Calculated properties

PBEsol+D3(BJ) run on tetragonal As2 In3 K1 Se2 in P-4m2, tetragonal (remark: doubtful: it includes the strain energy of another functional's geometry) finished: energy of formation = -0.4 eV per atom
r²SCAN run on trigonal Ag3 In2 in P-3m1, trigonal finished: volume = 21 Å³ per atom
CAM-B3LYP run on wurtzstannite Cu2CdGeS4 finished: calculated band gap = 4.6 eV [observed: band gap = 2.05 eV (orthorhombic wurtzite-like, quoted from earlier experiment)]
HSE run on monoclinic Cl2 Ni1 in P21/c, monoclinic finished: calculated smallest direct gap = 2.895 eV [observed: Cl2 Ni1 (R-3m): band gap = 4.7 eV]